DFT results

TiNb2CN2 (I4mm, No. 107), (110)-oriented surface, 6.6 Å thick layer / PBE / surface energy: 1.27 J/m2
MoZn7 (Fm-3m, No. 225), neutral C interstitial, 32-atom supercell / optB86b-vdW / density of states within about 0.4 eV of the Fermi energy: 0.250 states/eV per atom
Pt4CuAl10 (I4/mmm, No. 139), neutral vacant Al site (site 1 of 3), 30-atom supercell / PBE / mean outward relaxation of the nearest neighbours around the defect: 0.022 Å / maximum host-atom displacement: 0.040 Å
platinum digermanide (PtGe2) (Pnnm, No. 58), (001)-oriented surface, 4.4 Å thick layer / PBEsol / surface energy: 1.19 J/m2
orthorhombic germanium monoselenide, 2D slab, 1L / r²SCAN+rVV10 / VBM depth below vacuum: 4.84 eV; vs expt.: GeSe (orthorhombic (GeS-type, Pnma)): ionisation energy 5.47 eV (photoemission)
B20 CoSi (P213) / PBEsol / unit-cell parameter a: 4.386 Å; vs expt.: a = 4.442 Å (cubic B20, 300 K, powder x-ray diffraction)
BaZnAsF (P4/nmm, No. 129), (100)-oriented surface, 4.2 Å thick layer / PBEsol / surface energy: 0.63 J/m2
zinc-blende aluminium arsenide, (110)-oriented surface, 10.1 Å thick layer / PBEsol+D3(BJ)-ATM / electron affinity χ: 4.70 eV; vs expt.: AlAs (F-43m): electron affinity 3.5 eV (approximate value)
GaB2As3 (Cmc21, No. 36) / PBEsol / avg. distance from Ga to its 4 NNs: 2.432 Å
zirconium silicon sulfide (ZrSiS) (P4/nmm, No. 129), Sn-on-Zr substitution, -2.4% biaxial strain in the (001) plane, 1/8 doping / PBEsol / unit-cell parameter a: 3.438 Å / unit-cell edge length c: 8.301 Å / average bond length at the dopant site (9 nearest neighbors): 2.811 Å / atomic volume change ΔΩ/Ω_0: 1.458 %
Fe2Co2PtNi (Amm2, No. 38), (010)-oriented surface, 3.6 Å thick layer / PBEsol / surface energy: 2.69 J/m2
AuCu2Sn3 (C2/m, No. 12) / LDA / calculated VBM–CBM gap: 0.00 eV
beta-indium(II) selenide (P63/mmc, No. 194), Ge-on-In substitution, 1 in every 16 substituted / LDA / calculated largest gap near E_F: 0.207 eV / calculated energy separation between the highest filled and lowest empty states: 0.000 eV; vs expt.: undoped InSe (P63/mmc): band gap 1.28 eV
InGaAlN3 (P21, No. 4), (001)-oriented surface, 14.7 Å thick layer / HSE06@PBE / calculated direct band gap: 2.820 eV
ZnIn2Te4 (I-4) / PBEsol0 / calculated VBM–CBM gap: 2.06 eV; vs expt.: band gap 1.4 eV (indirect, photoconductivity)
PtPdSi2 (Pmc21), (010) surface, 11.9 Å film / LDA / density of states within about 0.2 eV of the Fermi energy: 0.496 states/eV per atom
Ag6NbVO8 (C2, No. 5) / PBEsol / formation energy from the elements: -1.14 eV/atom
CaMn2O4 (Fddd, No. 70), Co-on-Mn substitution, 1 in every 8 substituted / PBE / total spin moment m_s of the cell: 2 μ_B / largest single-site spin moment (m_max): 3.494 μ_B
W2MoSi6 (C222, No. 21), (001)-oriented surface, 19.9 Å thick layer / LDA (remark: doubtful: it includes the strain energy of another functional's geometry) / surface energy: 2.29 J/m2
sodium bismuth disulfide (NaBiS2) (Fdd2, No. 43), (010)-oriented surface, 8.7 Å thick layer / PBEsol / mean nearest-neighbor separation: 2.671 Å / film thickness (nucleus to nucleus): 5.958 Å / minimum interatomic distance: 2.524 Å
InAlGa2S6 (Cm), (010) surface, 5.5 Å film / PBEsol / mean nearest-neighbor separation: 2.271 Å / film thickness (nucleus to nucleus): 6.602 Å / minimum interatomic distance: 2.194 Å
Hf2CN (P-1, No. 2) / r²SCAN+SOC / density of states within about 0.4 eV of the Fermi energy: 0.212 states/eV per atom
ordered Cd0.5Zn0.5S0.5Se0.5 (R3m, No. 160) / PBE / unit-cell parameter a: 4.092 Å / unit-cell edge length c: 20.46 Å
tantalum heminitride (Ta2N) (P-3m1, No. 164), (10-10)-oriented surface, 10.8 Å thick layer / LDA / workfunction: 4.22 eV